{"formula": "TaWV2C4", "sg": "C2/m, no. 12", "xc": "HSE03", "calculated energy band gap [eV]": 0.0}
{"formula": "NbPd6Cu", "sg": "Amm2, no. 38", "xc": "r2SCAN+SOC", "calculated energy band gap [eV]": 0.0}
{"formula": "ordered W0.75Mo0.25O3", "sg": "Pmmm, no. 47", "case": "+1.6% biaxial strain in the (010) plane", "xc": "HSE06@PBE", "calculated energy band gap [eV]": 1.9}
{"formula": "C14H12N2S4", "sg": "P-1, no. 2", "case": "at 2 GPa", "xc": "HISS", "calculated energy band gap [eV]": 2.0}
{"formula": "MgBe4SSe4", "sg": "R3m", "case": "+3% biaxial strain in the (10-10) plane", "xc": "GW (G0W0 from r2SCAN)", "calculated energy band gap [eV]": 3.2}
{"formula": "BaHOBr", "sg": "P63mc", "xc": "optB88-vdW", "calculated energy band gap [eV]": 4.6}
{"formula": "Ir4AgCu", "sg": "Amm2, no. 38", "xc": "r2SCAN meta-GGA", "calculated energy band gap [eV]": 0.0}
{"formula": "C14H8S6", "sg": "P21/c", "case": "at 4 GPa", "xc": "r2SCAN+D3(BJ)", "calculated energy band gap [eV]": 0.8}
{"formula": "C2H4N2Te2", "sg": "P21/c, no. 14", "xc": "HSE06+D3", "calculated energy band gap [eV]": 1.8}
{"formula": "Y4As3P", "sg": "Pm-3m", "xc": "HSE06 hybrid DFT", "calculated energy band gap [eV]": 0.0}
{"formula": "ordered Sc0.8In0.2N", "sg": "I4/m, no. 87", "xc": "GGA-PBEsol", "calculated energy band gap [eV]": 0.9}
{"formula": "MoRuCo", "sg": "P63/mmc", "case": "+0.75% uniaxial strain along [1-100]", "xc": "DFT-LDA", "calculated energy band gap [eV]": 0.0}
{"formula": "YGa2", "sg": "P6/mmm, no. 191", "expt.": "band gap 0 eV (C32, a metal, no gap)", "xc": "WC", "calculated energy band gap [eV]": 0.0}
{"formula": "Co2Cu5Ni5", "sg": "C2/m, no. 12", "xc": "HSE06 hybrid DFT", "calculated energy band gap [eV]": 0.0}
{"formula": "ordered PbTe0.5Se0.5", "sg": "P4/mmm, no. 123", "expt.": "PbTe0.5Se0.5 (alloy, Fm-3m): band gap 0.3 eV (300 K, optical gap)", "xc": "EV93", "calculated energy band gap [eV]": 0.0}
{"formula": "MgLa3O", "sg": "Pm-3m, no. 221", "case": "-2% uniaxial strain along [001]", "xc": "GGA-PBEsol", "calculated energy band gap [eV]": 0.0}
{"formula": "Re4Fe2PtPd3", "sg": "P4mm", "case": "on the lattice of Re4Fe2PtNi3", "xc": "GGA-PBEsol", "calculated energy band gap [eV]": 0.0}
{"formula": "PbAu2SiSe4", "sg": "I222, no. 23", "case": "on the lattice of BaAu2SiSe4", "xc": "HSE06 hybrid DFT", "calculated energy band gap [eV]": 1.2}
{"formula": "Rb2MgIBr3", "sg": "Immm, no. 71", "case": "at 1.5 GPa", "xc": "HSE06 hybrid DFT", "calculated energy band gap [eV]": 4.5}
{"formula": "BaMnAlIn2", "sg": "P4/mmm, no. 123", "xc": "HSE06 hybrid DFT", "calculated energy band gap [eV]": 0.0}
{"formula": "ordered AuCd0.5Zn0.5", "sg": "I4/mmm, no. 139", "xc": "HSE06 hybrid DFT", "calculated energy band gap [eV]": 0.0}
{"formula": "V3B4", "sg": "Immm, no. 71", "case": "at 4 GPa", "xc": "rSCAN", "calculated energy band gap [eV]": 0.0}
{"formula": "Ag3AuIn8", "sg": "I4122, no. 98", "xc": "BEEF-vdW", "calculated energy band gap [eV]": 0.0}
{"formula": "HfZrSe2Te2", "sg": "P-3m1, no. 164", "xc": "HSEsol", "calculated energy band gap [eV]": 0.0}
{"formula": "double perovskite Sr2AlNbO6", "case": "-1.5% biaxial strain in the (001) plane", "xc": "LAK", "calculated energy band gap [eV]": 3.7}
{"formula": "GaSiP", "sg": "R3m", "xc": "HSE06 hybrid DFT", "calculated energy band gap [eV]": 1.7}
{"formula": "Sc5Fe4Cu", "sg": "P4/mmm", "xc": "HSE06 hybrid DFT", "remark": "doubtful: the cell isn't fully relaxed", "calculated energy band gap [eV]": 0.0}
{"formula": "ZrPd6Ga", "sg": "Cmmm, no. 65", "case": "P4/mmm order", "xc": "HISS", "calculated energy band gap [eV]": 0.0}
{"formula": "LuHBrI", "sg": "P-3m1, no. 164", "xc": "r2SCANh", "calculated energy band gap [eV]": 4.2}
{"formula": "PtN2O2", "sg": "R-3m", "case": "+2.4% uniaxial strain along [1-100], other dimensions held", "xc": "HSE06+D3(BJ)", "calculated energy band gap [eV]": 3.0}
{"formula": "BaMgAg2P2O8", "sg": "P-3, no. 147", "xc": "HSE06 hybrid DFT", "calculated energy band gap [eV]": 4.3}
{"formula": "NiTa2Br12", "sg": "P-1", "xc": "r2SCAN meta-GGA", "calculated energy band gap [eV]": 1.6}